First-principles data

1. Cr2AgScO8 (I-4m2): r2SCAN meta-GGA V/N 12.4 A^3/atom
2. GaCuV2 (P21/m): HSE12s (remark: doubtful) V/N 13.2 A^3/atom
3. bcc Au: DFT (PBEsol) V/N 17.0 A^3/atom; vs experiment: Au (Fm-3m): volume = 16.96 Å³/atom (diffraction)
4. Ni8Co2MnFe (P-31m): r2SCAN+rVV10 V/N 10.8 A^3/atom
5. SnCa2Te3 (Immm): DFT-LDA V/N 30.6 A^3/atom
6. Al5Cu2Ni3 (Cmmm): DFT (PBEsol) V/N 12.2 A^3/atom
7. Hf2IrAl8 (P4/mmm): HSE06 hybrid DFT V/N 16.9 A^3/atom
8. Y6C3BrCl5 (Cm): PET-MAD-S 1.6+D3(BJ) (machine-learned potential) V/N 22.2 A^3/atom
9. Sc2Y2CSb2 (I4/mmm): r2SCAN+rVV10+SOC V/N 22.4 A^3/atom
10. Al4CuNi2 (Cm): SevenNet-0 (machine-learned potential) V/N 13.5 A^3/atom
11. Hf2CSe (P63/mmc): PET-MAD-S 1.6 (machine-learned potential) V/N 15.8 A^3/atom
12. Ir2Ni (I4/mmm): r2SCAN meta-GGA V/N 13.1 A^3/atom
13. Nb2V3Ta9 (P1): DFT (PBEsol) V/N 16.7 A^3/atom
14. ordered Hf2.5Ti1.5Ru (P1): DFT (PBEsol) V/N 18.0 A^3/atom
15. CuCo2Ti3 (P-3m1): EAM (force field) V/N 14.3 A^3/atom
16. InAu4 (I4/m): PET-OMat-S (machine-learned potential) V/N 18.7 A^3/atom